How well do first-principles methods describe C20H18N4O4 (P-1)?

### Volume
| source | value | notes |
|---|---|---|
| r2SCAN+rVV10 | 8.92 Å³/atom | calculated |
| measured | 9.52 Å³/atom | 296 K, diffraction |